First-principles data

- Si7C6Ge (R3m), at 6 GPa: rev-vdW-DF2 V/N 11.4 Å3/atom
- HfO8Zr3 (Amm2), -0.5% isotropic strain within the (010) plane: GGA-PBE average electron effective mass 0.80 m₀
- O4RuTi (P21/c), external pressure of 5 GPa: BLYP net magnetic moment μ 0.04 μB per atom
- SnGeO4 (P-421m): optB88-vdW reciprocal of the direction-averaged inverse hole effective mass 1.548 m₀
- Ba2STe (R-3m), +1.5% biaxial (0001) strain at constant perpendicular cell length: GGA-PBEsol ΔE vs. the undeformed cell 3.984 meV atom⁻¹, average in-plane normal stress (+ tensile, − compressive) 1.210 GPa
- InGa3Al2N6 (Cm): r²SCAN calculated energy gap 2.26 eV
- NbO5V (Pnma), +1.2% isotropic strain within the (001) plane: GGA-PBEsol d_max from V to its first coordination shell 1.747 Å, out-of-plane strain normal to (001) -1.459 %
- simple cubic Bi: WC V/N 33.8 Å3/atom; vs experiment: Bi (R-3m): volume = 35.38 Å³/atom (diffraction)
- Al3BN6Y2 (P3m1): HSE calculated energy gap 2.90 eV
- F3In (Pnma), with the lattice vectors of BiF3: GGA-PBE average electron effective mass 0.44 m₀
- Hg4SeTe3 (P-43m), -1.2% uniaxial strain along [111]: Stillinger-Weber (force field) (remark: without LO-TO splitting) highest-frequency Γ mode without LO–TO splitting 199 cm^-1
- GeSiO4 (P321): HSE03 calculated lowest direct band-gap energy E_dir 5.304 eV
- Co2IrRh (R-3m), +2.25% [0001]/[1-100] shear strain: revTPSS DOS near EF (about ±0.2 eV) 1.361 states/eV per atom, average vF 3.587 10⁵ m/s, electron spin polarization in an energy window around EF -18.81 %, largest atomic spin magnetic moment 1.712 μ_B
- Ga2AlAs3 (P3m1), -0.75% biaxial strain in the (0001) plane: rSCAN average electron effective mass 0.08 m₀
- CdZnS2 (P3m1): GGA-PBEsol theoretical density 4.591 g/cm³, average nearest-neighbour interatomic distance 2.393 Å, a-axis length 3.933 Å, cell parameter along the c axis 19.59 Å, S-site bond length averaged over the 4 nearest neighbours 2.425 Å
- Lu2MgO4 (I4/mmm): GGA-PBEsol (remark: doubtful: it includes the strain energy of another functional's geometry) heat of formation -3.14 eV atom⁻¹
- chalcopyrite CuGaSe2 (I-42d): GGA-PBEsol V/N 21.7 Å3/atom; vs experiment: volume = 21.76 Å³/atom (293 K, diffraction)
- EuO2Sr (Pm): GGA-PBE V/N 16.9 Å3/atom
- AgPt2Ti (P4/mmm): GGA-PBEsol V/N 15.3 Å3/atom
- BaSrP4O12 (P2/m), +0.75% shear strain between [100] and [010]: PET-OMat-S (machine-learned potential) ΔE vs. the undeformed cell 0.219 meV atom⁻¹, shear stress 0.839 GPa
- δ′-NbN (P63/mmc), +0.8% uniaxial strain along [1-100]: GGA-PBEsol V/N 10.6 Å3/atom; vs experiment: unstrained NbN (P63/mmc): volume = 10.55 Å³/atom (diffraction)
- AsFPt (P3m1), external pressure of 2 GPa: rev-vdW-DF2 a-axis length 3.433 Å, cell parameter along the c axis 4.764 Å, theoretical density 9.868 g/cm³, average nearest-neighbour interatomic distance 2.407 Å, As-site bond length averaged over the 3 nearest neighbours 2.421 Å
- ReS8Ti2W (Pmm2): r2SCAN+D3(BJ) theoretical density 5.473 g/cm³, average nearest-neighbour interatomic distance 2.391 Å, a-axis length 3.199 Å, lattice constant b 12.13 Å, cell parameter along the c axis 5.645 Å, Ti-site bond length averaged over the 6 nearest neighbours 2.422 Å
- AlBiO6Sr2 (P4/mmm), with the lattice vectors of Sr2AlTaO6: GGA-PBE (remark: doubtful) DOS near EF (about ±0.2 eV) 0.090 states/eV per atom